Computed values

r²SCAN predicts that a (10-14)-oriented GdZnGe surface [#194] has a surface energy of 1.16 J/m2. HSE06 predicts that Ba4AsBr5 [#71] has a computed band gap of 2.20 eV. r²SCAN gives HgAu2SiSe2S2 [#5] a density of 7.32 g/cm³, an energy above competing phases of 139 meV/atom and a cohesive energy of 3.11 eV/atom. r2SCAN+rVV10 predicts that a (114)-oriented CuZnTe2 surface [#122] has a surface energy of 0.55 J/m2. r²SCAN predicts that a (111)-oriented Fe13Ge2 surface [#12] has a surface energy of 2.29 J/m2. PBE0 gives CaZnSi2O6 clinopyroxene a magnetic moment of 0.00 μB/atom. r2SCAN+U gives AlVO3 [#2] a shear modulus of 85 GPa and a Young's modulus of 222 GPa. r²SCAN gives a (130)-oriented CaCo5P3 surface [#63] a work function of 4.16 eV. AFQMC on cohesion (against r2SCAN+rVV10) predicts that CuAlSnSe4 [#82] has a correction by AFQMC to the cohesive energy of -0.12 eV per atom. r²SCAN predicts that BaThSb2 [#166] has a bulk modulus of 48 GPa. the RPA on a reaction (on r2SCAN's orbitals) gives Rh6Ga5 [Immm] an energy to give off solid Ga by the RPA of 1.39 eV per Ga atom. r²SCAN gives a (110)-oriented Heusler Co2TiAl surface a work function of 4.51 eV. r²SCAN gives the (11-20) surface of Ir3Zn2Si [P-3m1] a surface energy of 1.88 J/m2. HSE06 gives Na3BeH5 [#140] a computed band gap of 4.95 eV. r²SCAN predicts that Al5As2PSe3 [#25] has a volume of 23.6 Å³/atom. r²SCAN predicts that a (001)-oriented CeNiGa6 surface [#123] has a surface energy of 1.16 J/m2. r²SCAN predicts that NaGaSi2O6 [C2/c] has a shear modulus of 75 GPa and a Young's modulus of 188 GPa. r²SCAN gives Mn4Co5Ga [R-3m] a shear modulus of 98 GPa and a Young's modulus of 248 GPa. r²SCAN gives a (21-30)-oriented TaAg2 surface [#191] a surface energy of 1.81 J/m2. G0W0@r2SCAN (with r2SCAN's spin-orbit coupling added) predicts that rhombohedral perovskite BiAlO3 has a computed least direct gap by G0W0 with spin-orbit coupling of 3.99 eV and a computed excess of the least direct gap over the band gap by G0W0 with spin-orbit coupling of 0.06 eV. the RPA on a reaction (on r2SCAN's orbitals) gives CaCu2O4 [#88] a mean voltage with Li down to 1.5 V by the RPA of 2.48 V. the RPA on formation and cohesion (on r2SCAN's orbitals) gives Al3BN4 [#8] a cohesive energy by the RPA of 5.57 eV per atom and a formation energy by the RPA of -1.28 eV per atom. r²SCAN gives CaTi(BO3)2 [R-3] a formation energy of -3.05 eV/atom. r²SCAN gives Ba3Co10O17 [R-3m] a volume of 11.1 Å³/atom. As measured, Ba3Co10O17 (R-3m) has a volume of 11.20 Å³/atom (296 K, diffraction). r²SCAN gives CeFe2H6 [Cmmm] a bulk modulus of 90 GPa. r2SCAN+U predicts that K2V3O8 [P4bm] has a volume of 16.0 Å³/atom. r²SCAN gives a (211)-oriented MnNiRhSn surface [#216] a surface energy of 1.57 J/m2. r²SCAN predicts that Ni4Al [#87] has a magnetic moment of 0.31 μB/atom. the RPA on a second structure type (on r2SCAN's orbitals) gives zinc-blende GaN [F-43m] a relative energy of the rock-salt form by the RPA of 464 meV per atom. r²SCAN predicts that a (001)-oriented RaSiO3 surface [#2] has an ionization potential of 5.06 eV. r2SCAN+U predicts that 12R-Rb2LiFeF6 (remark: the magnetic order is undecided) has a magnetic moment of 0.00 μB/atom. HSE06 predicts that Mg2HgZn2Se5 [#119] has a computed least direct gap of 1.92 eV.